Hf2NbO6 (space group No. 14) by DFT (r2SCAN) -> cell volume per atom 11.6 A^3/atom
SrCdAlF7 (space group P21/c) by DFT (r2SCAN) -> cell volume per atom 12.3 A^3/atom
NbCrMnAl5 (space group No. 107) by DFT (r2SCAN) -> modulus of elasticity in shear 100 GPa, Young modulus 240 GPa
FePtSi2 (space group No. 14) by DFT (r2SCAN) -> magnetic moment 0.00 μB/atom
MgRu2Te5 (space group P21/c) by r2SCAN+rVV10 -> magnetic moment 0.00 μB/atom
(101)-oriented metaboric acid surface (space group No. 19) by r2SCAN+rVV10 -> surface energy 0.46 J m⁻²
GeV2Se5 (space group No. 2) by r2SCAN+rVV10 -> magnetic moment 0.50 μB/atom
V5O6 (space group C2/m), (131) surface by DFT (r2SCAN) -> surface energy 1.37 J m⁻²
K5Ag8TbF32 (space group P422), (101) surface by DFT (r2SCAN) (remark: perhaps lowered by a distortion) -> surface energy 0.32 J m⁻²
MgCr2ZrTe5 (space group No. 156) by r2SCAN+rVV10 -> cell volume per atom 26.5 A^3/atom
LaOsO4 (space group No. 14) by DFT (r2SCAN) -> maximum local magnetic moment 1.13 μ_B, J_s 0.00 T, FM stabilisation energy against the most favourable competing order -248 meV per magnetic atom
YSbSe4 (space group No. 12) by r2SCAN+rVV10 -> calculated minimum direct band gap 1.13 eV
SrYCuFeO5 (space group No. 99) by r2SCAN+U -> maximum local magnetic moment 3.71 μ_B, J_s 0.00 T, FM stabilisation energy against the most favourable competing order -127 meV per magnetic atom
ScF3 (space group P6322) by DFT (r2SCAN) -> cell volume per atom 14.2 A^3/atom; vs experimental value: ScF3 (Pm-3m): volume = 16.15 Å³/atom (300 K, diffraction)
LiAl2H7 (space group No. 15) by DFT (r2SCAN) -> cell volume per atom 8.3 A^3/atom
Fe2GaCrO6 (space group No. 8) by DFT (r2SCAN) -> maximum local magnetic moment 3.84 μ_B, J_s 0.33 T, FM stabilisation energy against the most favourable competing order -214 meV per magnetic atom